## monoclinic ordered W0.25Mo0.75Se1.25Te0.75 (Pm), I incorporated on the Te sublattice (site 2 of 3), 1 in 6
r2SCAN+rVV10 results
substitutional energy: 0.93 eV

## trigonal Mg2SiO4 (P-3m1), Co incorporated on the Si sublattice, 1 in 6
r2SCAN+rVV10 results
remark: doubtful: it includes the strain energy of another functional's geometry
substitutional energy: 6.94 eV

## tetragonal Pd5ZrSc4(110) surface (P4/mmm), 6.8 Å film
MACE-MPA-0 (machine-learned potential) results
E_surf: 1.12 J/m^2

## ScFe6Ga6 (C2/m), Al substituting for Ga (site 2 of 3), 1 in 12
DFT-r2SCAN results
lattice constant a: 9.802 angstrom
lattice parameter b: 8.569 angstrom
c lattice constant: 4.958 angstrom
doped-site bond distance d_avg, averaged over the 14 nearest neighbours: 2.812 angstrom
change in cell volume per atom: -0.116 %

## rhombohedral ordered Sc0.875Al0.125N (R-3m)
DFT (LDA) results
remark: doubtful: it includes the strain energy of another functional's geometry
E_f: -2.23 eV/atom

## Rb2PdCl3I (Amm2), neutral Rb vacancy, 28-atom cell, from the pure elements
DFT (LDA) results
remark: doubtful: it includes the strain energy of another functional's geometry
formation energy: 4.62 eV

## Mo4Cr3 (I4/mmm), Sb substituting for Cr (8-fold site), 1 in 15
DFT-HSE06 results
DOS within ~0.4 eV of EF: 0.481 states/eV per atom

## Si8C2Sn5Ge (I-42m)
DFT-HSE06 results
computed VBM–CBM gap: 0.00 eV

## monoclinic BaSI (C2/m)
PET-OMat-S (machine-learned potential) results
remark: without LO-TO splitting
ω_max(Γ): 476 cm⁻¹

## YbB12 (Fm-3m), (001) surface, 11.2 Å film
MACE-MPA-0 (machine-learned potential) results
E_surf: 3.23 J/m^2

## trigonal Ga2Mo3VC2 (P3m1)
SG4 results
computed VBM–CBM gap: 0.00 eV

## triclinic ordered Cd0.25Hg0.25Zn0.5Se (P1), Ga incorporated on the Zn sublattice (site 2 of 2), 1 in 8
DFT-PBEsol results
substitutional energy: 0.85 eV

## Cu3Au-type Ir3V
MACE-MPA-0 (machine-learned potential) results
volume per atom: 14.2 Å³ per atom
experiment: volume = 13.85 Å³/atom (diffraction)

## Ta2MoCrN4 (P-6m2), Sn substituting for Cr, 1 in 4
DFT-PBEsol results
DOS within ~0.4 eV of EF: 0.401 states/eV per atom

## Mg3In2SnO8 (Cm)
PBE0 results
computed largest eigenvalue gap in the neighborhood of the Fermi level: 3.802 eV
computed occupied-unoccupied gap: 3.802 eV

## Y2WO6 (P42/mnm), Sr substituting for Y, 1 in 8
MS2 results
remark: doubtful: it includes the strain energy of another functional's geometry
substitutional energy: 4.34 eV

## hexagonal Zr4AsN2S(11-20) surface (P-6m2), 5.1 Å film
vdW-DF2 results
workfunction: 3.94 eV

## rhombohedral In4AuAg3O8 (R-3m)
mBJ results
remark: doubtful
hole conductivity effective mass (directional harmonic mean): 1.037 m0

## BaSn2O3 (Cmcm)
DFT-HSE06 results
computed VBM–CBM gap: 1.36 eV

## corundum-type V2O3 (R-3c)
SevenNet-l3i5 (machine-learned potential) results
volume per atom: 10.7 Å³ per atom
experiment: volume = 9.91 Å³/atom (diffraction)

## orthorhombic MgSrBaAs2 (Cmc2_1)
r2SCAN+SOC results
average electron effective mass: 0.36 m0

## tetragonal WZr2Si2(100) surface (P4/mbm), 13.3 Å film
DFT-r2SCAN results
average nearest-neighbor distance ⟨dNN⟩: 2.573 angstrom
geometric slab thickness excluding atomic radii: 12.13 angstrom
minimum distance between any two atoms: 2.426 angstrom

## monoclinic ordered In0.8Al0.2P0.4Sb0.6(010) surface (Cm), 8.7 Å film
DFT-PBEsol results
computed VBM–CBM gap: 0.93 eV

## hexagonal Ti4N2AsSb (P-6m2), Se incorporated on the N sublattice, 1 in 8
DFT-PBEsol results
substitutional energy: 3.23 eV

## monoclinic ordered AlAs0.4Sb0.6(010) surface (Cm), 8.4 Å film
DFT-PBEsol results
computed minimum direct band gap: 0.999 eV

## monoclinic Sr4Mg4GaSiSn2 (Pm)
PET-OMAD-S (machine-learned potential) results
incompressibility: 35 GPa

## Y2Sb, (001) surface slab, about 8 Å thick, with Sc for the outermost Y
HSE12s results
DOS within ~0.2 eV of EF: 0.832 states/eV per atom

## W3B2 (P4/mbm)
DFT-HSE06 results
computed VBM–CBM gap: 0.00 eV

## monoclinic GaCuMg4 (C2/c)
DFT-PBEsol results
DOS within ~0.4 eV of EF: 0.373 states/eV per atom

## Sr2Zn7In (P-4m2)
DFT-PBEsol results
DOS within ~0.4 eV of EF: 0.479 states/eV per atom

## cubic SnCu4Au (F-43m), neutral antisite Au on the Sn sublattice, 24-atom cell
DFT-r2SCAN results
DOS within ~0.4 eV of EF: 0.338 states/eV per atom

## Y4BiTe3 (Cmmm), neutral Te-on-Bi antisite, 32-atom cell
DFT-r2SCAN results
DOS within ~0.4 eV of EF: 0.535 states/eV per atom